Task: estimate the PBEsol result for rhombohedral YGaB2O6 (R-3).
Answer: volume 10 Å³ per atom

Q: What does LDA give for CaAl2O4 (P21/m)?
A: The calculated band gap is 5.0 eV.

Task: estimate the r2SCAN result for orthorhombic Mg3HgS4 (Pmm2).
Answer: energy of formation -1.3 eV per atom

Q: What does HSE06 give for tetragonal Ta8Co2AlGa (P422)?
A: The volume is 16 Å³ per atom.

Q: What does GFN1-xTB (tight binding) give for GaAl4As5 (I-4m2)?
A: The shear modulus (Hill average) is 28.20 GPa, the Young's modulus (Hill average) is 73.85 GPa, the Poisson's ratio (Hill average) is 0.309, the Vickers hardness (empirical estimate) is 4.259 GPa, the longitudinal speed of sound in a polycrystal is 4.966 km/s and the transverse speed of sound in a polycrystal is 2.609 km/s.

Q: What does LDA (VWN) give for tetragonal Ta4Re (I4/m) (at p = 15 GPa)?
A: The calculated band gap is 0.0 eV.

Q: What does PBEsol give for tetragonal Cd2Zn3Se5 (I-4m2) (+3.6% (001) biaxial strain)?
A: The mean electron mass is 0.07 electron masses.

Q: What does HSE06 give for Pb2Hg3SnS6 (P3m1)?
A: The energy of formation is -0.2 eV per atom.

Q: What does MACE-MPA-0 (machine-learned potential) give for rhombohedral CdZn3Se3Te (R3m)?
A: The volume is 27 Å³ per atom.

Q: What does HSE06+D3 give for monoclinic C4H4FN3O (P21/c) (at p = 2 GPa)?
A: The calculated smallest direct gap is 4.493 eV.

Q: What does HSE06+D3 give for triclinic C12H4F4Cl2Se2 (P-1) (-1.5% uniaxial deformation along [010])?
A: The calculated band gap is 2.6 eV.

Experimentally, unstrained CdO (Fm-3m) has a volume of 12.94 Å³/atom (diffraction).
Task: estimate the vdW-DF3-opt2 result for cubic cadmium oxide (Fm-3m) (-3% uniaxial deformation along [001]).
Answer: volume 13 Å³ per atom

Task: estimate the MACE-MPA-0 (machine-learned potential) result for orthorhombic Cd2HgS3 (Imm2).
Answer: bulk modulus 50 GPa

Task: estimate the PBEsol result for Ru2CoNiAl4 (P4mm).
Answer: energy of formation -0.6 eV per atom

Task: estimate the GW (G0W0@r2SCAN) result for monoclinic SnGeSSe (Pm) (+1.5% shear deformation between [100] and [001]).
Answer: calculated smallest direct gap 1.036 eV

Task: estimate the DD-RSH-CAM result for orthorhombic Si2CN4 (Aea2) (+1% uniaxial deformation along [010]).
Answer: calculated band gap 7.4 eV

Task: estimate the GLLB-SC result for trigonal Mg2Cd6S7Se (P3m1).
Answer: mean electron mass 0.20 electron masses

Q: What does r2SCAN give for orthorhombic Zr2CoNi (Amm2) (-1% uniaxial deformation along [001])?
A: The density of states within about 0.2 eV of the Fermi level is 0.831 states/eV per atom, the mean Fermi velocity is 3.055 10⁵ m/s, the energy relative to the unstrained cell is 0.417 meV/atom and the uniaxial stress, positive in tension is -0.797 GPa.

Task: estimate the r2SCAN result for orthorhombic CoCu (Pmma) (at p = 20 GPa).
Answer: net moment 0.9 μB per atom

Task: estimate the EAM (force field) result for orthorhombic W3Mo4 (Fmm2).
Answer: shear modulus (Hill average) 138.2 GPa, Young's modulus (Hill average) 357.2 GPa, Poisson's ratio (Hill average) 0.292, longitudinal speed of sound in a polycrystal 5.786 km/s, transverse speed of sound in a polycrystal 3.135 km/s and elastic Debye temperature 415.2 K

Task: estimate the MS-B86bl result for hexagonal Sc3CoCu2Al3 (P-62m).
Answer: energy of formation -0.5 eV per atom

Task: estimate the HSE06+D3(BJ) result for triclinic C18H12N4 (P-1) (remark: doubtful: it includes the strain energy of another functional's geometry).
Answer: energy of formation 0.1 eV per atom

Task: estimate the r2SCAN result for rhombohedral Sn3Si3C8 (R3m).
Answer: density 5.207 g/cm³, mean distance to the nearest neighbour 1.897 Å, lattice constant a 3.256 Å, lattice constant c 55.91 Å and mean distance from the Sn site to its 4 nearest neighbours 2.107 Å

Experiment gives RbLiCrO4 (P63) a volume of 16.89 Å³/atom (diffraction).
Task: estimate the r2SCAN result for hexagonal RbLiCrO4 (P63).
Answer: volume 16 Å³ per atom